DFT results

| Formula | Space group | Case | Method | Remark | Volume per atom [Å^3/atom] | expt. |
|---|---|---|---|---|---|---|
| AuSnSb | F-43m | - | PET-OMAD-S (machine-learned potential) | - | 25.5 | - |
| hexagonal Pu$_{2}$Fe | P$\bar{6}$2m | - | PET-OMat-S (machine-learned potential) | - | 20.8 | - |
| TiMnO$_{3}$-II | - | - | DFT-PBEsol | not the ground state | 10.5 | TiMnO3 (R-3): volume 10.89 Å³/atom (diffraction) |
| tetragonal Cs$_{2}$ScBr$_{5}$ | P4/mmm | - | PET-OMAD-S (machine-learned potential) | - | 38.8 | - |
| MgTa2O6 | P42/mnm | -1.5% uniaxial strain along [110] | DFT-HSE06 | - | 11.3 | unstrained MgTa2O6 (P42/mnm): volume 11.38 Å³/atom (diffraction) |
| tetragonal MnBeSe$_{2}$ | P$\bar{4}$m2 | all spins aligned parallel | DFT-PBEsol | - | 20.5 | - |
| Hf2RhAu3 | P4mm | - | DFT-PBEsol | - | 17.5 | - |
| trigonal BaIrGeO$_{6}$ | P312 | (0001) biaxial strain, ε = +2% | DFT-PBEsol | doubtful | 14.8 | - |
| TiIr4Cu | F-43m | - | MACE-MPA-0 (machine-learned potential) | - | 15.7 | - |
| InGeP | R3m | - | MS1 | - | 22.9 | - |
| Zn4GeTeSe4 | I4/m | - | PET-OMat-S (machine-learned potential) | - | 21.0 | - |
| monoclinic Sn$_{3}$Ge$_{4}$SeTe$_{6}$ | C2/m | - | DFT-PBEsol | - | 27.4 | - |